Computed values

compound, space group, case, method, remark, result, lab value
GaAl3Sb3As, #160, -, hybrid DFT (HSE06), -, CBM effective mass 0.11 mₑ, -
ScSnTe, P4/nmm, -0.5% biaxial strain in the (001) plane, DFT (PBEsol), -, lattice strain perpendicular to the (001) planes 0.305 %, -
Al2S2Se, #44, on the lattice of Ga2S2Se, DFT (r2SCAN), -, calculated smallest direct gap 1.650 eV, -
Gd3GaO, #221, -, DFT (PBEsol), not the ground state, softest optical mode frequency at q = 0 (negative if unstable) 96.42 1/cm, -
CuGaSe2, #156, -, r2SCAN+SOC, -, mean atomic volume 22.1 A^3/atom, "CuGaSe2 (I-42d): volume 21.76 Å³/atom (293 K, diffraction)"
A15 Nb3Ge, -, +3% uniaxial strain along [001], DFT (r2SCAN), -, calculated density 8.470 g/cm^3; mean nearest-neighbor separation 2.612 Å; shortest Nb nearest-neighbour distance 2.464 Å; maximum distance from Nb to its first-shell neighbors 3.240 Å; average transverse strain -0.971 %, "unstrained Nb3Ge (β-W type, Pm-3n): density 8.47 g/cm³ (X-ray density)"
NbCd2, P6/mmm, -, WC, -, electronic DOS in a window of about ±0.2 eV centered on the Fermi energy 1.317 states/eV per atom; average vF 2.514 10⁵ m/s, -
awaruite (Ni3Fe), -, +1.2% biaxial strain in the (001) plane, DFT (r2SCAN), -, mean atomic volume 11.0 A^3/atom, unstrained Ni3Fe (Pm-3m): volume 11.14 Å³/atom (diffraction)
CuAu-I-type IrMn, -, +1.5% uniaxial strain along [001], PBEsol+SOC, -, calculated Eg 0.00 eV, -
Hf2Ti3Rh, #166, -, DFT (r2SCAN), -, electronic DOS in a window of about ±0.2 eV centered on the Fermi energy 1.302 states/eV per atom; Drude plasma energy ħω_p averaged over directions 2.830 eV; ab-plane unscreened plasma frequency 2.727 eV; free-carrier plasma energy in the c direction 3.025 eV; orientation-averaged ρλ product 14.07 10⁻¹⁶ Ω m²; basal-plane ρλ 14.23 10⁻¹⁶ Ω m², -
Zr4ZnInN2, P-6m2, -, hybrid DFT (HSE06), -, E_f -1.13 eV per atom, -
Mg2Sn4Se5Te, #156, -, SCAN, doubtful: it includes the strain energy of another functional's geometry, E_f -0.62 eV per atom, -